Simulation summary

Compound & Space group & Theory & Result & observed \\
\hline
RbK2AmV2O8 & P-3m1 & hybrid DFT (HSE06) & theoretical Eg (direct) 3.17 eV & - \\
CeVCl6 & C2/m, #12 & hybrid DFT (HSE06) & theoretical Eg (direct) 2.35 eV & - \\
CsKPaCl6 & P-31c, #163 & hybrid DFT (HSE06) & theoretical Eg (direct) 3.44 eV & - \\
TlPbSbBr6 & P-31c, #163 & hybrid DFT (HSE06) & theoretical Eg (direct) 2.71 eV; bandgap calculated with spin–orbit coupling (SOC) 2.44 eV; theoretical direct band gap with SOC 2.44 eV & - \\
MoCl4 & P-31m, #162 & r²SCAN+U+rVV10 & theoretical Eg (direct) 1.03 eV & - \\
Rb2BaPaSe4 & P2/m & hybrid DFT (HSE06) & theoretical Eg (direct) 2.32 eV & - \\
Cu3TeS3F & R3m, #160 & hybrid DFT (HSE06) & theoretical Eg (direct) 1.81 eV; bandgap calculated with spin–orbit coupling (SOC) 1.36 eV; theoretical direct band gap with SOC 1.68 eV & - \\
BaFe2(PO4)2 & P1, #1 & GW (G0W0@HSE06) & theoretical Eg (direct) 4.79 eV; bandgap calculated with spin–orbit coupling (SOC) 4.79 eV; QP renormalization factor Z_VBM 0.75; Z(CBM) 0.77 & BaFe2(PO4)2 (R-3): optical gap = 1.5 eV (optical spectroscopy) \\
LaOsO5 & C2/c, #15 & hybrid DFT (HSE06) & theoretical Eg (direct) 1.86 eV & - \\
C10H8I3N2Sb & P-1, #2 & hybrid DFT (HSE06) & theoretical Eg (direct) 2.34 eV; bandgap calculated with spin–orbit coupling (SOC) 2.15 eV; theoretical direct band gap with SOC 2.21 eV & - \\
CsLiCdF4 & P21/m & hybrid DFT (HSE06) & theoretical Eg (direct) 6.56 eV; bandgap calculated with spin–orbit coupling (SOC) 6.55 eV & - \\
C7H5CdN3S2 & P21/c, #14 & hybrid DFT (HSE06) & theoretical Eg (direct) 4.32 eV; bandgap calculated with spin–orbit coupling (SOC) 4.31 eV & - \\
K8Sb2Po & Immm, #71 & hybrid DFT (HSE06) & theoretical Eg (direct) 1.03 eV; bandgap calculated with spin–orbit coupling (SOC) 0.89 eV; theoretical direct band gap with SOC 0.93 eV & - \\
Na5SiAs3 & P21/c, #14 & hybrid DFT (HSE06) & theoretical Eg (direct) 1.63 eV; bandgap calculated with spin–orbit coupling (SOC) 1.60 eV & - \\
Ba2ThPoO6 & R-3, #148 & DFT (r2SCAN) & theoretical Eg (direct) 3.40 eV; bandgap calculated with spin–orbit coupling (SOC) 2.36 eV & - \\
HgIn2NpBr6 & R3, #146 & hybrid DFT (HSE06) & theoretical Eg (direct) 1.54 eV & - \\